First-principles data

When hexagonal ZrPtGe [#186] is calculated with DFT-PBEsol, the D(E) averaged from about 0.2 eV below to about 0.2 eV above EF is 0.261 states/eV per atom, the isotropic shear modulus μ (Hill approximation) is 68.01 GPa, the aggregate Young's modulus Y (VRH) is 178.3 GPa, the C11 is 274.7 GPa, the C12 is 153.1 GPa and the C13 is 98.61 GPa.
We ran SCAN on rhombohedral Ba2MgCu [#160] and found that its D(E) averaged from about 0.2 eV below to about 0.2 eV above EF is 0.835 states/eV per atom and its average Fermi velocity is 3.794 10⁵ m/s.
We ran DFT-PBEsol on Heusler YPd2Sn and found that its D(E) averaged from about 0.2 eV below to about 0.2 eV above EF is 0.505 states/eV per atom and its average Fermi velocity is 5.123 10⁵ m/s.
We ran DFT (r2SCAN) on V4GaSi [P4/mmm] and found that its D(E) averaged from about 0.2 eV below to about 0.2 eV above EF is 0.703 states/eV per atom.
When trigonal SrSnSeO6 [#149] (cell parameters taken from CaSnSeO6) is calculated with DFT (r2SCAN), the low-frequency dielectric constant is 9.3.
When tetragonal Cu2ZnZrSe4 [#82] is calculated with DFT-PBEsol, the C13 is 63.22 GPa, the C33 is 87.38 GPa, the C44 is 14.54 GPa, the Poisson's ratio (Voigt–Reuss–Hill average) is 0.411, the longitudinal sound velocity vl (polycrystalline) is 3.974 km s⁻¹ and the transverse acoustic velocity vT in polycrystalline form is 1.542 km s⁻¹.
When monoclinic Cs2WO2S2 [#15] (ε_biax = -2.25% in the (001) plane) is calculated with DFT-PBEsol, the low-frequency dielectric constant is 6.1.
When monoclinic CdCu2GeTeSe3 [#8] is calculated with hybrid DFT (HSE06), the atomic volume is 24.7 Å³/atom.
We ran DFT-PBEsol on monoclinic BaCaAg2Bi2 [#12] and found that its atomic volume is 28.5 Å³/atom.
When tetragonal CaHfN2 [#129] is calculated with hybrid DFT (HSE06), the computed band gap Eg is 2.89 eV.
We ran AM05 on C54 TiSi2 (+2.4% [100] uniaxial strain, lateral dimensions fixed) and found that its D(E) averaged from about 0.2 eV below to about 0.2 eV above EF is 0.363 states/eV per atom, its energy difference ΔE with respect to the unstrained lattice is 8.112 meV/atom and its σ_uniaxial (tensile > 0) is 7.627 GPa.
We ran rVV10 on trigonal SnSe [#156] (ε_biax = +2.4% in the (0001) plane) (remark: doubtful: it relaxed to a cell whose proportions differ from the given one's by over 8%) and found that its computed minimum direct energy gap is 0.939 eV. Experimentally, unstrained SnSe (orthorhombic (GeS-type, Pnma)) has a smallest direct gap of 1.07 eV (single crystal, 20 K, photoreflectance).